Rh2CoScC (space group P4/mmm); DFT (r2SCAN); volume: 12.7 Å³/atom
KNiCl3 (space group P63cm); r²SCAN+U; volume: 24.1 Å³/atom [lab value: volume = 23.80 Å³/atom (diffraction)]
NiRuRh6 (space group P4/mmm); DFT (r2SCAN); volume: 13.4 Å³/atom
Ba3As2S8 (space group R-3m); r²SCAN+rVV10; volume: 26.3 Å³/atom
Na2In2Te3Se (space group C2); r²SCAN+rVV10; volume: 35.0 Å³/atom
InYBa2O5 (space group Cmc21); DFT (r2SCAN); volume: 16.6 Å³/atom
SnPd9Ge2 (space group P4/mmm); DFT (r2SCAN); volume: 15.2 Å³/atom
GaMnCr2 (space group Imm2); DFT (r2SCAN); volume: 14.1 Å³/atom
CdTl2RbCl5 (space group Immm); r²SCAN+rVV10; volume: 30.9 Å³/atom
Cd5Ac (space group P6/mmm); DFT (r2SCAN); volume: 25.2 Å³/atom
NiBa2Te2F2 (space group P-4m2); DFT (r2SCAN); volume: 25.0 Å³/atom
Na2S5 (space group Pba2); DFT (r2SCAN); volume: 22.8 Å³/atom [lab value: Na2S5 (Pnma): volume = 23.19 Å³/atom (diffraction)]
Mg3Pd (space group Cmcm); DFT (r2SCAN); volume: 19.7 Å³/atom [lab value: Mg3Pd (P63cm): volume = 19.39 Å³/atom (293 K, diffraction)]
Ge3Se2I2 (space group C2/m); r²SCAN+rVV10; volume: 28.6 Å³/atom
PuYBr6 (space group C2); r²SCAN+rVV10; volume: 35.5 Å³/atom
HgAg2SI2 (space group Cmc21); r²SCAN+rVV10; volume: 30.6 Å³/atom [lab value: volume = 30.60 Å³/atom (diffraction)]